Computed values

As measured, WS2 (R3m) has a volume of 17.74 Å³/atom (diffraction). At the PBE+D3(BJ) level, 3R-tungsten(IV) sulfide shows a V/N of 17.4 Å^3/atom.

At the DFT (LDA) level, the Co-Ni-Cu compound Co2NiCu [No. 139] (remark: doubtful: it includes the strain energy of another functional's geometry) shows an enthalpy of formation of 0.12 eV/atom.

At the PBE+D4 level, In2AsSb [P3m1] shows an enthalpy of formation of -0.09 eV/atom.

At the r2SCAN+rVV10 level, lanthanum cobalt copper antimonide (La2CoCuSb4) [No. 115] shows a N(E) within ~0.2 eV of E_F of 0.436 states/eV per atom, a near-E_F spin polarization of -20.89 % and a maximum atom-resolved spin moment of 1.708 μ_B.

According to DFT-PBE, vanadium(IV) oxide [No. 139] (spins ferromagnetic) has a net magnetic moment μ of 0.33 Bohr magnetons per atom.

In the lab, BaS (Fm-3m) shows an electronic permittivity of 4.64 (rock-salt) and a refractive index of 2.155 (at 589 nm, 298 K). According to DFT-PBEsol, rock-salt barium monosulfide has a direction-averaged optical dielectric constant of 5.004, a long-wavelength index of refraction (isotropic average) of 2.237 and a birefringence n_∥ − n_⊥ relative to the optic axis of 0.000.

According to rev-vdW-DF2, GaGe2InTe5 [P3m1] (on the lattice of ScGe2InTe5) has a calculated bandgap energy of 0.00 eV.

According to MACE-MPA-0 (machine-learned potential), the Zr-V-Mn compound Zr2V3Mn [No. 166] has a C44 of 37.37 GPa, a Poisson's ratio (Voigt–Reuss–Hill average) of 0.365, a speed of sound (longitudinal, polycrystalline) of 5.323 km/s, a transverse acoustic velocity v_T in polycrystalline form of 2.457 km/s and a Debye temperature from elastic wave velocities of 327.0 K.